Heusler TiRu2Ga (Fm-3m) by HISS -> lowest zone-centre optic mode frequency (negative when imaginary) 200.8 1/cm
ZnTe (zinc telluride) (#181), shear strain of +6.75% between the [0001] and [1-100] directions by DFT (r2SCAN) (remark: without LO-TO splitting) -> top zone-centre optical mode 206 1/cm [observed: unstrained ZnTe (zinc blende, F-43m): highest zone-centre phonon 177 cm⁻¹ (single crystal, 300 K, off-resonance Raman)]
Ca2PdAl3 (#166) by r2SCAN+SOC -> average volume per atom 20.1 Å³/atom
ScAlN2 (#166), (0001) in-plane biaxial strain of +3% by MACE-MPA-0 (machine-learned potential) -> average volume per atom 10.5 Å³/atom
Sr2Ru4Si2AsP (Amm2), -1% uniaxial strain along [010] by DFT (PBEsol) (remark: without LO-TO splitting) -> top zone-centre optical mode 400 1/cm
α-PbO2-type germanium dioxide (#60) by LAK -> average volume per atom 9.3 Å³/atom [observed: GeO2 (P42/mnm): volume 9.20 Å³/atom (diffraction)]
PbCd3Se2Te2 (Amm2) by PET-MAD-S 1.6 (machine-learned potential) -> average volume per atom 32.7 Å³/atom
wurtzite zinc oxide (#186), (10-10) in-plane biaxial strain of -3% by PET-OMAD-S (machine-learned potential) -> average volume per atom 11.5 Å³/atom [observed: unstrained ZnO (P63mc): volume 11.90 Å³/atom (298 K, diffraction)]
NaRb2TlBr6 (R-3), on the lattice of NaRb2TlCl6 by r2SCAN+rVV10 -> theoretical Eg 1.99 eV
Pb2Hg2ZnS5 (#119), keeping the Cd2Hg2ZnS5 lattice by DFT (r2SCAN) (remark: without LO-TO splitting) -> top zone-centre optical mode 357 1/cm
Mg2BeHgZn2Te6 (#5) by DFT (r2SCAN) -> hole effective mass mh* harmonically averaged over directions 0.323 mₑ, maximum zone-centre vibrational frequency of the computational cell 419.5 1/cm, mixing enthalpy with respect to Imm2 MgHgZnTe3 and Imm2 MgBeZnTe3 -7.014 meV/atom
CaCuZn2 (#160) by hybrid DFT (HSE06) -> theoretical Eg 0.00 eV